CsSbCl6 in R-3, -2.4% biaxial strain in the (0001) plane by HSE06 → calculated smallest direct gap 3.496 eV
Sr3CaGa2 in P4/mmm by r2SCAN → energy of formation -0.28 eV per atom
Zn2CdAl3Bi3Te3 in Cm by PBEsol → energy of formation -0.14 eV per atom
NbMo2C2 in R-3m by HSE06 → density of states within about 0.2 eV of the Fermi level 0.391 states/eV per atom, shear modulus (Hill average) 121.2 GPa, Young's modulus (Hill average) 321.2 GPa, elastic constant C11 561.7 GPa, elastic constant C12 176.7 GPa, elastic constant C13 197.1 GPa
Cu3Ir4Pb2 in P-3m1 by r2SCAN → energy of formation 0.39 eV per atom
BaZnOS (barium zinc oxysulfide) in Cmcm by AM05 → energy of formation -1.88 eV per atom
Sr2Al2Si2P3N3 in P1 by PBEsol → mean electron mass 0.46 electron masses
delta′-niobium mononitride in P63/mmc, (11-20) in-plane biaxial strain of +1%, no out-of-plane cell relaxation by PBEsol+DMFT → largest lasting moment of a d shell in the paramagnet 0.048 μB, largest instantaneous moment of a d shell 1.566 μB, mass enhancement of the quasiparticles 1.076
Sr2MnO2Cl2 in I4/mmm, -0.8% [001] uniaxial strain by PET-OMat-S (machine-learned potential) (remark: without LO-TO splitting) → top optical phonon 496 cm⁻¹
L21 MnCo2Al, under biaxial strain of +2.4% in the (111) plane by AM05 → net moment 1.01 μB per atom [experiment: unstrained MnCo2Al (L2_1 Heusler, Fm-3m): saturation moment per atom = 1.01 μB]
Pd7Sn in Fm-3m by PBEsol → resistivity at 300 K 20.9 μΩ cm
Al4NP2Sb in P-4m2 by HSE06 → volume 19.0 Å³ per atom
BaRuAs in P4/nmm by r2SCAN (remark: without LO-TO splitting) → top optical phonon 266 cm⁻¹
BeCd2STe2 in P63mc by PET-OMat-S+D3(BJ) (machine-learned potential) (remark: without LO-TO splitting) → top optical phonon 582 cm⁻¹
Au (gold) by AM05 → volume 16.9 Å³ per atom [experiment: volume = 16.88 Å³/atom (293 K, diffraction)]
CH2N4 in P1, at a pressure of 4 GPa by rVV10 → lowest optical phonon at the zone centre (negative if imaginary) 145.3 cm⁻¹